Calculated properties

Formula & Space group & System & Theory & Result & expt. \\
\hline
ordered Ge$_{0.5}$Sn$_{0.5}$N & R$\bar{3}$m & under 7.5 GPa & r2SCAN meta-GGA & lattice constant a 3.249 Å; lattice constant c 16.26 Å; density 7.349 g/cm³; mean distance to the nearest neighbour 2.269 Å; shortest distance from N to its first shell of neighbours 2.219 Å; longest distance from N to its first shell of neighbours 2.418 Å & - \\
silica (SiO$_2$) & Fddd & biaxial ε$_∥$ = +1%, (001) plane & DFT (PBEsol) & lattice constant a 4.786 Å; lattice constant b 9.578 Å; lattice constant c 14.63 Å; density 2.381 g/cm³; mean distance to the nearest neighbour 1.619 Å; shortest distance from Si to its first shell of neighbours 1.614 Å & unstrained SiO2 (amorphous, fused quartz fiber): density 2.2 g/cm³ \\
wurtzite-derived orthorhombic zinc tin nitride & Pna2$_1$ & - & DFT (PBE) & lattice constant a 5.906 Å; lattice constant b 6.805 Å; lattice constant c 5.536 Å; density 6.332 g/cm³; mean distance to the nearest neighbour 2.071 Å & ZnSnN2 (Pna21): a = 5.954 Å (film, synchrotron XRD, on the paper's own axes) \\
PbSn2C3 & P3m1 & - & DFT (PBEsol) & lattice constant a 3.606 Å; lattice constant c 8.845 Å; density 8.015 g/cm³; mean distance to the nearest neighbour 2.187 Å; shortest distance from Pb to its first shell of neighbours 2.236 Å; longest distance from Pb to its first shell of neighbours 2.284 Å & - \\
MoW$_3$S$_3$Se$_5$ & P3m1 & ε_[11$\bar{2}$0] = -1%, uniaxial & PBE+D3(BJ) & lattice constant a 3.227 Å; lattice constant c 25.10 Å; density 8.399 g/cm³; mean distance to the nearest neighbour 2.467 Å; shortest distance from Se to its first shell of neighbours 2.521 Å; longest distance from Se to its first shell of neighbours 2.537 Å & - \\
tellurium-I & - & biaxial ε$_∥$ = +1.5%, (11$\bar{2}$0) plane & PBE+D3(BJ) & lattice constant a 4.341 Å; lattice constant c 6.050 Å; density 6.524 g/cm³; mean distance to the nearest neighbour 2.930 Å; shortest distance from Te to its first shell of neighbours 2.927 Å; longest distance from Te to its first shell of neighbours 2.935 Å & unstrained Te (A8, P3121): a = 4.456, c = 5.927 Å (298 K); unstrained Te (hexagonal-rhombohedral, P3121): density 6.24 g/cm³ (293 K) \\
NdNiIn$_4$ & Cmcm & - & DFT (PBE) & lattice constant a 4.482 Å; lattice constant b 16.86 Å; lattice constant c 7.288 Å & - \\
MoSeTe & P$\bar{6}$m2 & - & rVV10 & lattice constant a 3.474 Å; lattice constant c 13.68 Å; density 7.030 g/cm³; mean distance to the nearest neighbour 2.670 Å; shortest distance from Mo to its first shell of neighbours 2.597 Å; longest distance from Mo to its first shell of neighbours 2.744 Å & - \\
BiZrBaNaO$_6$ & P4/nmm & ε_[110] = -0.5%, uniaxial & r2SCAN meta-GGA & lattice constant a 5.875 Å; lattice constant c 8.373 Å; density 6.395 g/cm³; mean distance to the nearest neighbour 2.236 Å; shortest distance from O to its first shell of neighbours 2.011 Å; longest distance from O to its first shell of neighbours 2.174 Å & - \\
GaFeNa$_2$F$_7$ & Imma & - & PBE+U & lattice constant a 7.281 Å; lattice constant b 10.60 Å; lattice constant c 7.651 Å & - \\
AgIn & C2/m & -1.2% biaxial strain in the (001) plane & r2SCAN meta-GGA & lattice constant a 5.049 Å; lattice constant b 3.521 Å; lattice constant c 4.943 Å; density 8.948 g/cm³; mean distance to the nearest neighbour 2.871 Å; shortest distance from Ag to its first shell of neighbours 2.871 Å & - \\
Cr$_2$Bi$_2$SrO$_7$ & C2 & - & PBE+U & lattice constant a 11.01 Å; lattice constant b 5.392 Å; lattice constant c 7.796 Å; β of the conventional cell 126.3 ° & - \\